Simulation summary

When Li3VO4 [Pmn21] is calculated with r2SCAN meta-GGA, the electric field gradient V<sub>zz</sub> at V is 1.19 ×10²¹ V/m², the EFG asymmetry parameter η at the V site is 0.03, the abs(C<sub>Q</sub>) for V is 1.49 MHz and the highest-frequency V NQR line is 0.320 MHz. Experiment gives Li3VO4 (Pmn21) a quadrupole coupling of 1.44 MHz (for V, for ⁵¹V, at room temperature, by nuclear magnetic resonance, on a single crystal).

We ran r2SCAN meta-GGA on Al<sub>3</sub>AgSc<sub>4</sub> [P4/mmm] and found that its electric field gradient V<sub>zz</sub> at Ag is -1.26 ×10²¹ V/m² and its EFG asymmetry parameter η at the Ag site is 0.00.

We ran r2SCAN meta-GGA on ZnMg<sub>6</sub>CaO<sub>8</sub> [P4/mmm] and found that its electric field gradient V<sub>zz</sub> at Ca is 3.63 ×10²¹ V/m², its EFG asymmetry parameter η at the Ca site is 0.00, its abs(C<sub>Q</sub>) for Ca is 3.58 MHz, its highest-frequency Ca NQR line is 0.767 MHz, its electric field gradient V<sub>zz</sub> at Zn is -0.187 ×10²¹ V/m² and its EFG asymmetry parameter η at the Zn site is 0.00.

When Hg<sub>2</sub>PbO<sub>4</sub> [C2/m] is calculated with r2SCAN meta-GGA, the electric field gradient V<sub>zz</sub> at Pb is -31.3 ×10²¹ V/m² and the EFG asymmetry parameter η at the Pb site is 0.87.

When CdK<sub>3</sub>H<sub>5</sub> [I4/mcm] is calculated with r2SCAN meta-GGA, the electric field gradient V<sub>zz</sub> at Cd is -3.02 ×10²¹ V/m² and the EFG asymmetry parameter η at the Cd site is 0.00.

When Hf2PdZn [P4/mmm] is calculated with r2SCAN meta-GGA, the electric field gradient V<sub>zz</sub> at Hf is -2.65 ×10²¹ V/m², the EFG asymmetry parameter η at the Hf site is 0.00, the abs(C<sub>Q</sub>) for Hf is 216 MHz, the highest-frequency Hf NQR line is 46.3 MHz, the electric field gradient V<sub>zz</sub> at Pd is -6.73 ×10²¹ V/m² and the EFG asymmetry parameter η at the Pd site is 0.00.

We ran r2SCAN meta-GGA on SnCu<sub>2</sub>Pt<sub>5</sub> [Pbam] and found that its electric field gradient V<sub>zz</sub> at Cu is -1.57 ×10²¹ V/m², its EFG asymmetry parameter η at the Cu site is 0.98, its abs(C<sub>Q</sub>) for Cu is 8.33 MHz, its highest-frequency Cu NQR line is 4.78 MHz, its electric field gradient V<sub>zz</sub> at Sn is -9.60 ×10²¹ V/m² and its EFG asymmetry parameter η at the Sn site is 0.48.

When Ag2GeSiS4 [Pmn21] is calculated with r2SCAN meta-GGA, the electric field gradient V<sub>zz</sub> at Si is -1.61 ×10²¹ V/m² and the EFG asymmetry parameter η at the Si site is 0.99.

When Zr<sub>2</sub>YCa<sub>3</sub>As<sub>6</sub> [C2/m] is calculated with r2SCAN meta-GGA, the electric field gradient V<sub>zz</sub> at Y is -0.82 ×10²¹ V/m², the EFG asymmetry parameter η at the Y site is 0.02, the electric field gradient V<sub>zz</sub> at Zr is -1.21 ×10²¹ V/m², the EFG asymmetry parameter η at the Zr site is 0.03, the abs(C<sub>Q</sub>) for Zr is 5.14 MHz and the highest-frequency Zr NQR line is 1.54 MHz.

We ran r2SCAN+rVV10 on VPuCsS<sub>4</sub> [P2<sub>1</sub>/m] and found that its electric field gradient V<sub>zz</sub> at Cs is 5.86 ×10²¹ V/m², its EFG asymmetry parameter η at the Cs site is 0.75, its abs(C<sub>Q</sub>) for Cs is 0.486 MHz, its highest-frequency Cs NQR line is 0.098 MHz, its electric field gradient V<sub>zz</sub> at V is 2.70 ×10²¹ V/m² and its EFG asymmetry parameter η at the V site is 0.88.

We ran r2SCAN+rVV10 on La<sub>4</sub>Sb<sub>2</sub>PSe [P2/m] and found that its electric field gradient V<sub>zz</sub> at P is -0.50 ×10²¹ V/m², its EFG asymmetry parameter η at the P site is 0.60, its electric field gradient V<sub>zz</sub> at Se is -1.97 ×10²¹ V/m² and its EFG asymmetry parameter η at the Se site is 0.52.

We ran r2SCAN meta-GGA on InPd<sub>5</sub>Ge [P4/mmm] and found that its electric field gradient V<sub>zz</sub> at In is -1.93 ×10²¹ V/m², its EFG asymmetry parameter η at the In site is 0.00, its abs(C<sub>Q</sub>) for In is 36.0 MHz, its highest-frequency In NQR line is 6.01 MHz, its electric field gradient V<sub>zz</sub> at Ge is -0.89 ×10²¹ V/m² and its EFG asymmetry parameter η at the Ge site is 0.00.

When ErTlSe<sub>2</sub> [R-3m] is calculated with r2SCAN+rVV10, the electric field gradient V<sub>zz</sub> at Tl is -6.66 ×10²¹ V/m², the EFG asymmetry parameter η at the Tl site is 0.00, the electric field gradient V<sub>zz</sub> at Se is 2.67 ×10²¹ V/m² and the EFG asymmetry parameter η at the Se site is 0.00.

We ran r2SCAN meta-GGA on CaYRhPt [P4mm] and found that its electric field gradient V<sub>zz</sub> at Rh is 1.02 ×10²¹ V/m² and its EFG asymmetry parameter η at the Rh site is 0.00.

We ran r2SCAN+rVV10 on BeKCl<sub>3</sub> [C2/m] and found that its electric field gradient V<sub>zz</sub> at K is 0.93 ×10²¹ V/m², its EFG asymmetry parameter η at the K site is 0.60, its abs(C<sub>Q</sub>) for K is 1.36 MHz, its highest-frequency K NQR line is 0.720 MHz, its electric field gradient V<sub>zz</sub> at Be is -0.24 ×10²¹ V/m² and its EFG asymmetry parameter η at the Be site is 0.94.

We ran r2SCAN meta-GGA on Pd2Si2Tm [No. 139] and found that its electric field gradient V<sub>zz</sub> at Pd is 1.18 ×10²¹ V/m², its EFG asymmetry parameter η at the Pd site is 0.00, its abs(C<sub>Q</sub>) for Pd is 18.8 MHz, its highest-frequency Pd NQR line is 5.65 MHz, its electric field gradient V<sub>zz</sub> at Si is 0.27 ×10²¹ V/m² and its EFG asymmetry parameter η at the Si site is 0.00.